According to r2SCAN meta-GGA, tetragonal RuTiHf2 in P4/mmm, no. 123 has a cell length a of 3.224 angstrom, a cell parameter along the c axis of 7.027 angstrom, a density of 11.51 g/cm3, an average nearest-neighbor distance of 2.833 angstrom, a min. Hf–1NN distance of 2.786 angstrom and a longest Hf bond length in the first coordination shell of 3.224 angstrom.
At the EAM (force field) level, cubic Pd7Co in Fm-3m, no. 225 shows a volume of 14.3 Å3/atom.
At the HSE06 hybrid DFT level, rock-salt HgO (NaCl-type starting structure) (remark: doubtful: it includes the strain energy of another functional's geometry) shows a formation enthalpy of -0.08 eV per atom. Measurements on HgO (Pnma) find a formation enthalpy of -21.62 kcal/mol, or -0.4688 eV/atom (yellow form).
According to r2SCAN meta-GGA, orthorhombic W13Ta3 in Amm2, no. 38 (-2% uniaxial strain parallel to [010]) has a cell length a of 6.424 angstrom, a lattice parameter b of 8.852 angstrom, a cell parameter along the c axis of 9.102 angstrom, a density of 18.82 g/cm3, an average nearest-neighbor distance of 2.727 angstrom and a min. W–1NN distance of 2.714 angstrom.
According to r2SCAN meta-GGA, orthorhombic Zr4P3O in Cmmm, no. 65 ([001]–[010] shear strain: +3.6%) has a density of electronic states g(E) within roughly 0.2 eV on either side of the Fermi level of 0.520 states/eV per atom, a strain-induced change in total energy of 3.606 meV/atom and a τ of 1.919 GPa.
According to DFT (PBEsol), WSn2 in Fddd (remark: without LO-TO splitting) has an ω_max(Γ) of 220 1/cm.
At the DFT-LDA level, Pb2ZnTe3 in Immm shows a density of electronic states g(E) within roughly 0.2 eV on either side of the Fermi level of 0.107 states/eV per atom.
At the DFT (PBEsol) level, monoclinic Cu3YLa2O6 in C2/m, no. 12 (+3% equibiaxial strain in (001), other strain components zero) shows an average nearest-neighbor distance of 1.969 angstrom, a min. O–1NN distance of 1.822 angstrom and a longest O bond length in the first coordination shell of 1.830 angstrom.
According to SevenNet-0 (machine-learned potential), tetragonal Cu8V in I4/mmm, no. 139 (+3% uniaxial strain parallel to [001]) (remark: not the ground state) has a strain-induced change in total energy of 2.277 meV/atom and a uniaxial stress (+ tensile, − compressive) of 2.084 GPa.
At the DFT (PBEsol) level, trigonal Sn2NiAgCu in P3m1, no. 156 shows a formation enthalpy of -0.08 eV per atom.
According to HSE06 hybrid DFT, tetragonal AgNi2Pd4Co in P4mm, no. 99 (fixed CoPd4Ni2Cu cell) has a density of electronic states g(E) within roughly 0.2 eV on either side of the Fermi level of 0.374 states/eV per atom, a near-EF spin polarization of -48.41 % and a maximum local spin moment of 2.401 μ_B.
At the r2SCAN meta-GGA level, rhombohedral Zr3W2C5 in R-3m, no. 166 shows a theoretical band gap of 0.00 eV.
According to rev-vdW-DF2, trigonal Al3Ga5Se5S3 in P3m1, no. 156 (-0.75% uniaxial strain parallel to [1-100]) has a strain-induced change in total energy of 0.419 meV/atom and a uniaxial stress (+ tensile, − compressive) of -0.679 GPa.
At the DFT-LDA level, triclinic C4H4GaI3N2 in P-1, no. 2 ((001) plane strained biaxially by -1.6%) (remark: doubtful) shows a directionally averaged hole effective mass (harmonic mean) of 1.916 m₀.
According to DFT (PBEsol), tetragonal Pt2Co in I4/mmm, no. 139 has a density of electronic states g(E) within roughly 0.2 eV on either side of the Fermi level of 0.960 states/eV per atom, an average band velocity magnitude at EF of 4.220 10⁵ m/s, a near-EF spin polarization of -46.92 % and a maximum local spin moment of 1.948 μ_B.
According to HSE06 hybrid DFT, cubic Cu4AgTa in F-43m, no. 216 has a density of electronic states g(E) within roughly 0.2 eV on either side of the Fermi level of 0.198 states/eV per atom.
At the r2SCAN meta-GGA level, trigonal Sc2GeTe in P3m1, no. 156 (P3m1 ordering, 38% unlike pairs) shows a density of electronic states g(E) within roughly 0.4 eV on either side of the Fermi level of 0.356 states/eV per atom and an energy difference ΔE with respect to the P63/mmc ordered configuration of 133.7 meV/atom.
At the vdW-DF-C09 level, MgZnSe2 in P3m1 (+1.5% uniaxial strain along [0001]) shows a CBM effective mass of 0.14 m₀.
According to r2SCAN meta-GGA, orthorhombic PbTlI3 in Cmcm, no. 63 ((001) plane strained biaxially by +2.4%) has a cell length a of 4.773 angstrom, a lattice parameter b of 15.60 angstrom, a cell parameter along the c axis of 11.69 angstrom, a density of 6.046 g/cm3, an average nearest-neighbor distance of 3.299 angstrom and a min. Pb–1NN distance of 3.219 angstrom. In experiments on PbTlI3 (Cmcm), a = 4.625, b = 14.885, c = 11.857 Å (diffraction, on the paper's own axes). In experiments on unstrained PbTlI3 (Cmcm), the density is 6.6 g/cm³ (measured density).
At the HSE06 hybrid DFT level, GeZrF6 in Cmme shows an onset energy of strong light absorption (abs. coeff. 10/μm) of 6.815 eV, a reflectance R at λ = 589 nm of 6.097 %, a real part of the complex refractive index at 589 nm of 1.656, an optical extinction coefficient at a wavelength of 589 nm of 0.000, a real part of the complex refractive index at 193 nm of 2.086 and an optical extinction coefficient at a wavelength of 193 nm of 0.042.
According to rev-vdW-DF2, orthorhombic Pt2Mg4YSr in Amm2, no. 38 (-2% uniaxial strain parallel to [100]) has a density of electronic states g(E) within roughly 0.2 eV on either side of the Fermi level of 0.607 states/eV per atom.
According to r2SCAN meta-GGA, trigonal VNaCs2I6 in P-3m1, no. 164 ([1-100]–[0001] shear strain: +1.5%) has an average nearest-neighbor distance of 3.077 angstrom, a min. Na–1NN distance of 3.098 angstrom and a longest Na bond length in the first coordination shell of 3.109 angstrom.
According to r2SCAN meta-GGA, orthorhombic Ni4PdCo2Pt in Pmmm, no. 47 (remark: doubtful: the cells may be in different spin or electronic states, so their differences needn't come from the stated change) has a magnetic moment per atom of 0.95 μB per atom.
According to DFT (PBEsol), monoclinic Pb2GeTe4 in P2_1/m, no. 11 has a formation enthalpy of -0.14 eV per atom.